First-principles data

## lithium yttrium bromide (Li3YBr6) (space group Fm-3m)
MS2 results
theoretical bandgap energy: 3.48 eV

## Co2NI (space group P3m1)
MACE-MPA-0 (machine-learned potential) results
elastic stiffness coefficient c44: 20.60 GPa
ν_VRH: 0.337
longitudinal sound velocity vl (polycrystalline): 3.366 km s⁻¹
polycrystalline shear wave velocity: 1.667 km s⁻¹
Debye temperature from elastic constants: 220.2 K

## rubidium fluoride (RbF) (space group P6_3/mmc)
GW (G₀W₀@PBE) results
theoretical smallest direct gap: 8.122 eV
experimental value: RbF (Fm-3m): band gap 10.4 eV

## AgTe (space group F-43m)
MACE-MPA-0 (machine-learned potential) results
energy relative to the Pnma phase: 108.1 meV/atom

## HfZr2WC4 (space group Cm), +1% uniaxial strain along [001]
DFT-PBE results
average DOS within approximately ±0.2 eV of the Fermi level: 0.294 states/eV per atom

## CuGaAsBr (space group I2_12_12_1), +3.38% shear strain between [100] and [010]
DFT-PBE results
remark: doubtful
shearing stress: 1.103 GPa

## Cd2MnZnTe4 (space group Cm)
rSCAN results
largest local magnetic moment (spin contribution): 4.264 Bohr magnetons

## ordered CuCl0.5I0.5 (space group P4mm)
PBE+D3(BJ) results
remark: doubtful
low-frequency dielectric constant: 11.0

## Hf3SnO8 (space group Pmm2), -1% uniaxial strain along [100]
DFT-PBE results
electron effective mass m*: 0.46 m0

## cubic perovskite cesium calcium fluoride (space group Pm-3m)
PBE+U results
ν_VRH: 0.262
longitudinal sound velocity vl (polycrystalline): 4.577 km s⁻¹
polycrystalline shear wave velocity: 2.600 km s⁻¹
Debye temperature from elastic constants: 321.1 K

## CsSrI3 (space group P1)
revPBE+D3(BJ) results
electron effective mass m*: 0.35 m0

## h-magnesium oxide, -2.4% biaxial strain in the (11-20) plane
PET-OMat-S (machine-learned potential) results
remark: without LO-TO splitting
highest-frequency Γ mode without LO–TO splitting: 572 cm⁻¹
experimental value: unstrained MgO (rocksalt, Fm-3m): highest zone-centre phonon 401 cm⁻¹ (powder, IR absorption)

## AgCu3O2 (space group R-3m)
DFT-PBE results
remark: without LO-TO splitting
highest-frequency Γ mode without LO–TO splitting: 601 cm⁻¹

## BaSrTi2O6 (space group Fm-3m)
DFT (LDA) results
theoretical bandgap energy: 1.81 eV
experimental value: Ba0.5Sr0.5TiO3 (alloy, Pm-3m): optical gap 3.96 eV (film)

## Cd2SnGeAs4 (space group P1)
DFT (r2SCAN) results
ΔEf: -0.11 eV atom⁻¹

## ordered WSe1.5S0.5 (space group Cm), -1.5% biaxial strain in the (100) plane
optB88-vdW results
theoretical smallest direct gap: 1.335 eV

## La4PbSb2 (space group I-42d), +1.6% biaxial strain in the (001) plane
SCAN results
remark: doubtful: the average over energy may be far from the value at the Fermi level itself, and can even change the other way
average DOS within approximately ±0.4 eV of the Fermi level: 0.827 states/eV per atom

## WPt2Te6 (space group C2/m)
SevenNet-l3i5 (machine-learned potential) results
bulk modulus B0: 18 GPa

## ZrPCl (space group P3m1)
PBE+D3(BJ) results
lattice parameter a: 3.662 Å
c lattice constant: 5.921 Å
volumetric mass density: 3.807 g/cm3
mean NN distance: 2.575 Å
minimum first-shell distance around Zr: 2.504 Å
longest Zr bond length in the first coordination shell: 2.718 Å

## Al2B2N3P (space group Pmm2)
PBE+D3(BJ) results
orientationally averaged effective hole mass (harmonic average): 1.197 m0

## AlBNP (space group P3m1), -2% biaxial strain in the (0001) plane
GW (G₀W₀@PBEsol) results
theoretical bandgap energy: 1.70 eV

## Ta5WN6 (space group Cm)
DFT-PBEsol results
average DOS within approximately ±0.4 eV of the Fermi level: 0.255 states/eV per atom

## VRh2Sn (space group I4/mmm), +0.5% biaxial strain in the (001) plane
DFT-PBEsol results
net magnetic moment μ: 0.30 μ_B/atom

## LuScTa2O8 (space group Cm), -3% uniaxial strain along [100]
DFT-PBE results
theoretical smallest direct gap: 3.927 eV

## ST12 carbon
PBE+D3 results
average volume per atom: 5.6 A^3/atom
experimental value: C (Fd-3m): volume 5.67 Å³/atom (313 K, diffraction)

## GeZrTiO6 (space group P3m1)
SevenNet-0 (machine-learned potential) results
ΔEf: -2.39 eV atom⁻¹

## monoclinic indium monoselenide
PBEsol+D3(BJ) results
remark: doubtful: the gap is so narrow that the bands may be crossed or inverted
theoretical smallest direct gap: 0.844 eV
experimental value: InSe (rhombohedral, R3m): smallest direct gap 1.35 eV

## La2FeAlO6 (space group I4/m)
DFT-PBE results
remark: doubtful: the run may have ended in a false, metastable or unconverged electronic or spin state
average DOS within approximately ±0.2 eV of the Fermi level: 0.844 states/eV per atom
electron spin polarization in an energy window around EF: -38.80 %
largest local magnetic moment (spin contribution): 2.313 Bohr magnetons

## β-silicon carbide, +2% uniaxial strain along [110]
DFT-PBEsol results
average volume per atom: 10.5 A^3/atom
experimental value: unstrained SiC (F-43m): volume 10.35 Å³/atom (diffraction)

## LaB6 (space group Pm-3m)
DFT (LDA) results
average volume per atom: 9.9 A^3/atom
experimental value: volume 10.26 Å³/atom (diffraction)

## HgGaSeTe (space group P-6m2)
PBE+D3 results
ΔEf: -0.17 eV atom⁻¹

## cubic boron arsenide, -2.4% biaxial strain in the (001) plane
LAK results
remark: without LO-TO splitting
highest-frequency Γ mode without LO–TO splitting: 729 cm⁻¹
experimental value: unstrained BAs (zinc blende, F-43m): highest zone-centre phonon 697.7 cm⁻¹ (single crystal, Raman spectroscopy)